CdHg3STe3 (Amm2, No. 38) (+1% biaxial strain in the (001) plane) was studied in Stillinger-Weber (force field), where its mean atomic volume equals 31.6 Å³/atom.
GeIn4STe6 (P-3m1, No. 164) was studied in LDA, where its N(E) within ~0.4 eV of EF equals 0.377 states/eV per atom.
Within HSE06, ZrNbCu2Sn4 (Cm, No. 8) (at 16 GPa) is found to have a N(E) within ~0.4 eV of EF of 0.224 states/eV per atom.
Hg2Mg5S7 (I-4m2) was studied in r2SCAN, where its hole effective mass mh* harmonically averaged over directions equals 0.749 m₀, its polycrystalline shear modulus in the Voigt-Reuss-Hill approximation equals 18.82 GPa, its modulus of elasticity (Hill average) equals 51.07 GPa, its c11 equals 91.30 GPa and its c12 equals 35.34 GPa.
Within MACE-MPA-0 (machine-learned potential), MnNi5Ga4 (P4/mmm, No. 123) is found to have a mean atomic volume of 12.5 Å³/atom.
Within LDA, C4H6 (C2/m, No. 12) (remark: doubtful: it includes the strain energy of another functional's geometry) is found to have a formation energy per atom of 0.04 eV atom⁻¹.
PtAg3Cu4 (Pmm2, No. 25) (+1% biaxial strain in the (100) plane) was studied in EAM (force field), where its mean atomic volume equals 14.4 Å³/atom.
BaTi2O5 (Pnma, No. 62) (+1.5% biaxial strain in the (100) plane, other dimensions held) was studied in B3PW91, where its computed VBM–CBM gap equals 4.70 eV. Measurements on BaTi2O5 (C2) find an optical gap of 3.4 eV (roughly, at an unstated temperature, from the optical absorption edge, on a single crystal).
CuSiP2 (I-42d) (-3.6% uniaxial strain along [100]) was studied in PET-OMAD-S (machine-learned potential), where its energy difference ΔE with respect to the unstrained lattice equals 1.089 meV/atom and its uniaxial stress (+ tensile, − compressive) equals -0.663 GPa.
Within PBEsol, MoIrNi (P21/m, No. 11) (-0.5% biaxial strain in the (001) plane) is found to have a mean atomic volume of 13.1 Å³/atom.
Within MACE-MPA-0 (machine-learned potential), VWIn (P3m1, No. 156) is found to have a mean atomic volume of 16.6 Å³/atom.
NbWSe5 (P21/m) (+0.8% biaxial strain in the (100) plane) was studied in rev-vdW-DF2, where its mean atomic volume equals 21.9 Å³/atom.
Cs2KIrO6 (Fm-3m, No. 225) was studied in TASK, where its effective mass of electrons equals 1.56 m₀.
Within r2SCAN+D3(BJ), NbSn2SSe5 (P3m1, No. 156) (at 6 GPa) is found to have a N(E) within ~0.2 eV of EF of 0.239 states/eV per atom.
Ba2Sr2Sb2O (I4/mmm, No. 139) was studied in WC, where its computed minimum direct energy gap equals 0.503 eV.
Within r2SCAN, Mo3Pt5 (P4/mmm, No. 123) is found to have a ρ_calc of 17.25 g/cc, an average nearest-neighbor distance of 2.728 Å, a lattice parameter a of 2.745 Å, a c-axis length of 16.13 Å and an average nearest-neighbor distance at the 12-coordinate Mo site of 2.756 Å.
CoFe5 (Amm2, No. 38) (+0.8% uniaxial strain along [100]) was studied in MEAM (force field), where its energy difference ΔE with respect to the unstrained lattice equals 0.562 meV/atom and its uniaxial stress (+ tensile, − compressive) equals 1.878 GPa.
coronene (C24H12) (at 4 GPa) was studied in rVV10, where its mean atomic volume equals 8.1 Å³/atom. In experiments on C24H12 (P21/c) at ambient pressure, the volume is 9.85 Å³/atom (diffraction).
Within SCAN, KNiO6I (P312) (remark: doubtful) is found to have an effective mass of electrons of 3.73 m₀.
CdZrO3 (Pnma, No. 62) (at 5 GPa) was studied in HSE06, where its computed VBM–CBM gap equals 4.29 eV.
Within PET-MAD-S 1.6 (machine-learned potential), BeSnGe2As4 (I-42m) is found to have a lowest Γ-point phonon frequency excluding acoustic modes (imaginary reported as negative) of 65.38 cm^-1.
Within HSE06, Ti2Te3 (R-3, No. 148) (+1.5% biaxial strain in the (10-10) plane) is found to have a mean atomic volume of 25.1 Å³/atom.
Ta4NbMo5 (P4/mmm, No. 123) was studied in LDA, where its N(E) within ~0.2 eV of EF equals 0.654 states/eV per atom.
HfW2S8 (P-3m1) was studied in rev-vdW-DF2, where its computed VBM–CBM gap equals 0.83 eV.
Within HSE06, Rb3FeO4 (I4/mmm, No. 139) is found to have a maximum local spin moment of 3.178 μB.
Within r2SCAN+SOC, VSn (P213, No. 198) (on the lattice of VGe) is found to have a N(E) within ~0.2 eV of EF of 0.487 states/eV per atom.
Within PBEsol, HfWCSi (R3m, No. 160) (at 10 GPa) is found to have an average vF of 3.936 10⁵ m/s.
Ag4Cd4Bi (I4/mmm, No. 139) was studied in r2SCAN-L (remark: doubtful: it includes the strain energy of another functional's geometry), where its formation energy per atom equals 0.03 eV atom⁻¹.
Within PBEsol, Gd2BiO2 (I4/mmm, No. 139) is found to have a lattice parameter a of 3.871 Å, a c-axis length of 13.49 Å, a ρ_calc of 9.127 g/cc, an average nearest-neighbor distance of 2.502 Å, a minimum distance from Bi to its nearest neighbors of 3.536 Å and a longest Bi–neighbour distance in the first coordination sphere of 3.888 Å. Experimentally, it has a = 3.918 Å (powder).
C6H7N3O3 (P21/c, No. 14) was studied in r2SCAN (remark: doubtful), where its hole effective mass mh* harmonically averaged over directions equals 5.194 m₀.
FrKLaAgCl6 (F-43m, No. 216) was studied in PBEsol (remark: without LO-TO splitting), where its ω_max(Γ) equals 291 cm^-1.
Within SevenNet-0 (machine-learned potential), Fe4Pt3Ag2 (C2/m) is found to have a bulk modulus K of 128 GPa.